Compound  Space group  Case  Theory  Remark  Result  experiment
CaBe2As2  Pnma  -  r²SCAN+rVV10  -  shear modulus μ 47 GPa; modulus of elasticity in tension 116 GPa  -
Sr2FeMoO6  I4/m  -  r2SCAN  -  density ρ 5.73 g/cc; decomposition energy ΔE_d (compound minus competing phases) -8 meV atom⁻¹; cohesive energy per atom 5.69 eV/atom; DOS(E_F) 0.17 per eV per atom  density = 5714 kg/m³ (tetragonal double perovskite)
LaCuSb2  P4/nmm  (201) surface  r²SCAN+rVV10  -  electron work function 4.1 eV  -
La2MoO6  I-42m  (101) surface  band alignment (HSE06, as a correction to r²SCAN)  about 0.5 eV more on a face of like energy  HSE06 hole injection barrier from GaN 0.32 eV; HSE06 barrier min(Φ_e, Φ_h) for injection from GaN at the most stable surface 0.32 eV  -
ScAu2In  Cmcm  -  r2SCAN  -  E_form -0.7 eV/atom  -
Mn3Ga7  C2/m  (001) surface  r2SCAN  -  specific surface energy 0.8 J m-2  -
Pt8AlSnGe6  Pm  -  OFR2  -  magnetic moment per atom 0.0 μ_B/atom  -
ThSnAsN  P-3m1  spin polarisation off  r²SCAN+rVV10  -  density ρ 8.16 g/cc; cohesive energy per atom 5.64 eV/atom; DOS(E_F) 0.028 per eV per atom  -
Cu16AuIn8Al7S32  P-4  -  r²SCANh  the magnetic order is undecided  magnetic moment per atom 0.0 μ_B/atom  -
TlSe-type TlInSe2  -  -  HSE06  -  computed energy gap 1.1 eV  band gap = 1.1 eV
Hf4ZnPb2  I4/mmm  -  r²SCAN+rVV10  -  magnetic moment per atom 0.0 μ_B/atom  -
Y2AlIrW2O12  P2_1  -  r2SCAN  -  E_form -2.7 eV/atom  -
Ba3HgNb2O9  P-3m1  (10-12) surface  r2SCAN  -  E_vac − E_VBM 5.5 eV  -
Ce7Ni2O16  I4/mmm  -  r²SCAN+U  -  shear modulus μ 74 GPa; modulus of elasticity in tension 195 GPa  -
cubic BaCl2  Fm-3m  -  r²SCAN+rVV10  -  V/N 32 Å^3/atom  volume = 32.95 Å³/atom (diffraction)
KZr2O2N  P-3m1  -  r2SCAN  -  E_form -2.5 eV/atom  -
V2SiC  P6_3/mmc  (10-12) surface  r2SCAN  -  electron work function 3.8 eV  -
PbGe51  P1  (1-10) surface  r2SCAN  -  specific surface energy 1.0 J m-2  -
Th2SnO5  P2_1/m  -  r2SCAN  -  V/N 16 Å^3/atom  -
Cu3Hg3Be3Al2BTe12  I-4  -  r2SCAN  -  magnetic moment per atom 0.0 μ_B/atom  -
Sr2Gd5Sb3Te4  I4/mmm  -  r2SCAN  -  E_form -1.6 eV/atom  -
K2VSbS5  P2_1/m  -  r²SCAN+rVV10  -  incompressibility 16 GPa  -
CuSc5O8  F-43m  (100) surface  r2SCAN  may be polar  specific surface energy 0.9 J m-2  -
hexagonal ReB2  -  (21-30) surface  r2SCAN  -  electron work function 4.8 eV  -
BSb  F-43m  -  HSE06 with spin-orbit coupling  -  computed energy gap 1.1 eV  -
CaMg2Zr3N6  P-3m1  -  an optimally tuned hybrid (PBE-based)  -  tuned percentage of short-range HF exchange 16.3 %; ⟨r²⟩ − ⟨r⟩² of the Wannier function used for tuning 2.02 Å²  -
Al2Hf5N3  R-3m  dilute O solute  r2SCAN  -  heat of solution of oxygen on the nitrogen sublattice -4.54 eV; solution energy of O on the N site at saturation 0.95 eV; volume change per O atom substituting for N 0.1 Å³  -
arsenolite (As4O6)  Fd-3m  F atom occupying an O lattice site (FO)  r²SCAN+rVV10, against HSE06's band edges  -  dopant donor ionization energy E_C − E_D 2.31 eV; acceptor level position above E_v 3.09 eV; energy separation between the deepest defect level and the nearest band edge 2.31 eV  -
CuMn6O13  P-1  -  r²SCAN+U  -  incompressibility 83 GPa  -
AcAsS  C2/m  -  r2SCAN  another defect is cheaper  minimum anti-site pair energy 4.98 eV  -
MnIn14GeTe8Se16  P1  -  r²SCAN+rVV10  -  density ρ 5.03 g/cc; decomposition energy ΔE_d (compound minus competing phases) 33 meV atom⁻¹; cohesive energy per atom 3.24 eV/atom  -
Ba3Ga2N4  Pnna  -  HSE06  -  computed minimum direct band gap 2.74 eV  -